Calculated properties

Experimentally, AgGaSeS (alloy, I-42d) has a band gap of 2.33 eV (nanostructure, UV-vis absorption edge extrapolation).
Task: estimate the DFT-HSE06 result for AgGaSeS [Cc].
Answer: computed band gap 1.8 eV

Task: estimate the DFT-r2SCAN result for IrCuZn [P3m1].
Answer: quadrupole coupling size (Zn) 18.7 MHz and highest NQR line (Zn) 5.62 MHz

Q: What does DFT-r2SCAN give for NiCoPd2Te6 [R3]?
A: The magnetic moment is 0.2 μB per atom.

Q: What does DFT-r2SCAN give for Sc4Pt2In5 [P2/m]?
A: The elastic constant (C11) is 138 GPa, the elastic constant (C12) is 50.8 GPa, the elastic constant (C13) is 58.6 GPa, the elastic constant (C22) is 113 GPa, the elastic constant (C23) is 56.5 GPa and the elastic constant (C33) is 155 GPa.

Q: What does r²SCAN shifted to the HSE06 gap give for Cs2PtF6 [Fm-3m]?
A: The onset of direct absorption at 10 per μm is 7.60 eV, the direct absorption at 589 nm is 0.00 per μm and the efficiency of an ideal solar cell 0.5 μm thick by direct absorption is 0.0 %.

Task: estimate the DFT-r2SCAN result for La2RhIrIn4 [Amm2].
Answer: elastic constant (C11) 99.2 GPa, elastic constant (C12) 88.1 GPa, elastic constant (C13) 64.6 GPa, elastic constant (C22) 130 GPa, elastic constant (C23) 57.5 GPa and elastic constant (C33) 130 GPa

Q: What does DFT-r2SCAN give for HfTiAl2 [P4/mmm]?
A: The bulk modulus is 118 GPa.

Q: What does DFT-r2SCAN give for Ag6SeSCl2 [P1]?
A: The energy above hull is 20 meV/atom, the cohesive energy is 2.85 eV/atom and the density is 6.39 g/cm³.